Simulation summary

According to DD-r²SCANH, a neutral Sn vacancy (site 1 of 2) in Pb3TiSn2O9 in P3m1 (30-atom cell) (remark: doubtful: the moment doesn't fit the electron count, so bands are partly filled on this k-mesh) has a theoretical widest gap near the Fermi level of 1.039 eV, a theoretical gap between filled and empty levels of 0.000 eV, a net spin moment of the cell of 2.226 μB and a largest spin moment on one atom of 0.677 μB. According to r²SCANh, chalcostibite copper antimony disulphide has a theoretical widest gap near the Fermi level of 1.519 eV and a theoretical gap between filled and empty levels of 1.519 eV. As measured, CuSbS2 (Pnma) has a band gap of 1.5 eV (direct, p-type). According to HSE06, a neutral Se vacancy (2-fold site) in Al5As3Se3 in Pm (33-atom cell) has a theoretical widest gap near the Fermi level of 1.950 eV and a theoretical gap between filled and empty levels of 1.950 eV. According to r2SCAN, RbKAuP in Amm2 has a theoretical widest gap near the Fermi level of 1.093 eV and a theoretical gap between filled and empty levels of 1.093 eV. According to HSE06, a Sc substitutional on Sr (ScSr) in SrMgH$_{4}$ in Cmc2$_{1}$ (1 of 8 replaced) has a theoretical widest gap near the Fermi level of 2.585 eV, a theoretical gap between filled and empty levels of 0.898 eV, a net spin moment of the cell of 1 μB and a largest spin moment on one atom of 0.462 μB. At the r²SCAN+rVV10 level, CaNi$_{2}$P$_{2}$O$_{8}$ in R$\bar{3}$ shows a theoretical widest gap near the Fermi level of 3.243 eV and a theoretical gap between filled and empty levels of 3.243 eV. According to PBEsol, Rb$_{2}$FeSe$_{2}$O$_{6}$ in R$\bar{3}$m has a theoretical widest gap near the Fermi level of 0.920 eV and a theoretical gap between filled and empty levels of 0.149 eV. At the PBEsol0 level, stannite Cu$_{2}$HgSnS$_{4}$ shows a theoretical widest gap near the Fermi level of 1.221 eV and a theoretical gap between filled and empty levels of 1.221 eV. Experiment gives it a band gap of 0.83 eV (powder, UV/Vis/NIR diffuse reflectance). At the HSE06 level, a P substitutional on Se (PSe) (7-fold site) in Rb$_{2}$SrSn$_{2}$Se$_{4}$ in C2/m (1 of 12 replaced) (remark: doubtful: the k-mesh, or the interpolation on it, may be too coarse) shows a theoretical widest gap near the Fermi level of 0.921 eV. At the HISS level, a Sb substitutional on P (Sb$_{\mathrm{P}}$) (site 1 of 2) in SrV$_{2}$P$_{4}$O$_{14}$ in P$\bar{1}$ (1 of 8 replaced) (remark: doubtful) shows a theoretical widest gap near the Fermi level of 3.532 eV. At the DD-RSH-CAM level, SrZrP2O8 in P-1 shows a theoretical widest gap near the Fermi level of 8.490 eV and a theoretical gap between filled and empty levels of 8.490 eV. According to HSE06, In$_{4}$Ga$_{3}$P$_{6}$As in Imm2 has a theoretical widest gap near the Fermi level of 1.565 eV and a theoretical gap between filled and empty levels of 1.565 eV.